Computed values

| Crystal | Symmetry | System | experiment | Functional | Result |
|---|---|---|---|---|---|
| MgYPd4SnPb | C2/m | at 20 GPa | - | r2SCAN meta-GGA | a-axis length 15.01 angstrom; cell length b 4.504 angstrom; lattice parameter c 7.835 angstrom; crystal density 11.00 g/cm^3; mean nearest-neighbour distance 2.675 angstrom; shortest Pd–neighbor distance in the first coordination shell 2.579 angstrom |
| layered LiCrO2 | R-3m | spins ferromagnetic | LiCrO2 (alpha-NaFeO2 type layered, R-3m): a = 2.895, c = 14.389 Å (hexagonal setting, powder X-ray diffraction) | DFT (PBEsol) | a-axis length 2.914 angstrom; lattice parameter c 14.18 angstrom; crystal density 4.345 g/cm^3; mean nearest-neighbour distance 2.023 angstrom |